DFT results

## SnSiO4 [Cmmm]
SCAN results
calculated band-gap energy: 2.95 eV

## PbTiF6 [Fm-3m], +3% uniaxial strain along [001]
MACE-MPA-0+D3(BJ) (machine-learned potential) results
atomic volume: 21.3 Å³ per atom

## Al2NP [P-4m2]
PET-OMat-S (machine-learned potential) results
heat of formation: -0.80 eV per atom

## Ba2AgCuP2 [P-6m2]
r2SCAN+rVV10 results
atomic volume: 24.5 Å³ per atom

## CsMgBeF5 [P1]
PET-MAD-S 1.6 (machine-learned potential) results
atomic volume: 18.0 Å³ per atom

## Zr4PtGe [I422]
PBEsol results
calculated band-gap energy: 0.00 eV

## BaPbC4N4S4 [C2]
HSE06 results
atomic volume: 21.2 Å³ per atom

## Al4P2BiSb [P-4m2]
HISS results
calculated band-gap energy: 1.09 eV

## HfSeTe [P3m1], at 3 GPa
HSE06+D3(BJ) results
density of states within about 0.2 eV of the Fermi energy: 0.175 states/eV per atom

## CrB-type YSi [Cmcm]
PET-OMat-S (machine-learned potential) results
atomic volume: 21.7 Å³ per atom

## NbAl [P213]
WC results
density of states within about 0.2 eV of the Fermi energy: 0.849 states/eV per atom

## L21 HfRu2Sn
PBEsol results
density of states within about 0.2 eV of the Fermi energy: 0.110 states/eV per atom
Voigt–Reuss–Hill shear modulus: 118.0 GPa
VRH-averaged elastic modulus E: 300.8 GPa
second-order elastic constant C11: 378.3 GPa
second-order elastic constant C12: 144.3 GPa
second-order elastic constant C44: 118.7 GPa

## NiAs-type AlAs [P63/mmc], +1.2% biaxial strain parallel to (0001)
PBEsol results
remark: without LO-TO splitting
highest optical phonon frequency at Γ: 399 cm⁻¹
measured: unstrained AlAs (zinc blende, F-43m): highest zone-centre phonon 363 cm⁻¹ (Raman)

## tetragonal zircon BiVO4 [I41/amd]
MS1 results
atomic volume: 14.6 Å³ per atom
measured: volume 14.63 Å³/atom (diffraction)

## VW [Fd-3m], SL with (m, n) = (2, 2)
PBEsol results
density of states within about 0.4 eV of the Fermi energy: 0.924 states/eV per atom
Drude plasma energy ħω_p averaged over directions: 7.375 eV
(ρλ)_avg over directions: 5.770 10⁻¹⁶ Ω m²

## CsIS2O [Cm]
r2SCAN+D3(BJ)-ATM results
direction-averaged optical dielectric constant: 4.522
orientationally averaged refractive index in the long-wavelength limit: 2.127

## SnVS3Se [P3m1]
HSEsol results
calculated band-gap energy: 0.00 eV

## CaBiAsO6 [P312], +0.5% biaxial strain parallel to (11-20)
PBEsol results
εs: 12.4

## Ti2Sn [I4/mmm]
r2SCAN results
heat of formation: -0.35 eV per atom

## GdNi4In [F-43m]
PBEsol+SOC results
density of states within about 0.2 eV of the Fermi energy: 0.677 states/eV per atom
maximum site-projected spin moment: 6.737 μB
maximum absolute site-resolved orbital moment m_orb: 0.035 μB

## sinoite (Si2N2O), -1.6% biaxial strain parallel to (100)
G0W0+BSE results
refractive index at 589 nm including excitonic effects: 1.856
measured: unstrained Si2N2O (sinoite, Cmc21): refractive index 1.855 (at 589 nm, middle principal value)

## InGa2AlN2P2 [Pm]
PBEsol results
heat of formation: -0.28 eV per atom

## Li7O2Cl3 [I4/mmm], under 6 GPa
HSE06+BSE results
Eb^exc of the direct-exciton ground state: 0.764 eV
first bright exciton energy EX: 6.204 eV
refractive index at 589 nm including excitonic effects: 1.873

## defect chalcopyrite CdAl2Se4 [I-4]
HSE06 results
lowest optical phonon frequency at Γ (imaginary shown as negative): 66.67 cm⁻¹